Simulation summary

When In0.5Al0.5P (alloy, F-43m) is measured, the smallest direct gap is 2.69 eV (film, 5 K). According to DFT-HSE06, ordered In₀.₅Al₀.₅P (space group No. 115) has a calculated smallest valence-to-conduction band separation at the same k-point of 2.47 eV and a calculated E_gap with SO coupling of 2.21 eV.